First-principles data

compound & symmetry & system & theory & remark & result & measured \\
\hline
BaCa4Mg & P4/mmm & - & r2SCAN & - & cell parameter a 4.135 Å; unit cell dimension c 14.98 Å & - \\
stannite-type Cu$_2$HgSnSe$_4$ & - & Bi replacing Sn, 1 out of 5 & r2SCAN & - & cell parameter a 5.867 Å; unit cell dimension c 11.59 Å; mean distance between the dopant and its 4 nearest neighbours 2.792 Å; relative change in volume per atom 1.004 % & - \\
MgIn$_2$Se$_4$ (magnesium indium selenide) & P$\bar{4}$2m & neutral In vacancy defect, 28-atom supercell, elemental reference states & r2SCAN & - & defect formation energy 4.16 eV & - \\
rhombohedral perovskite LaCuO$_3$ & - & - & r2SCAN & - & cell parameter a 5.493 Å; unit cell dimension c 13.17 Å & a = 5.499, c = 13.217 Å (diffraction) \\
AgZn$_4$ & I4/m & (110)-oriented surface, 13.0 Å slab & PBEsol & - & work function 4.27 eV & - \\
Hf$_4$PtS$_{10}$ & C2/m & 2D slab, 1-layer-thick film & SCAN+rVV10 & doubtful: it includes the strain energy of another functional's geometry & enthalpy of formation -1.49 eV atom⁻¹ & - \\
Sc$_8$CN$_3$S$_3$ & R$\bar{3}$m & - & mBEEF & - & density of electronic states g(E) within roughly 0.4 eV on either side of the Fermi level 0.333 states/eV per atom & - \\
Ta4Ga2N & Pbam & - & HSE06 & - & density of electronic states g(E) within roughly 0.4 eV on either side of the Fermi level 0.294 states/eV per atom & - \\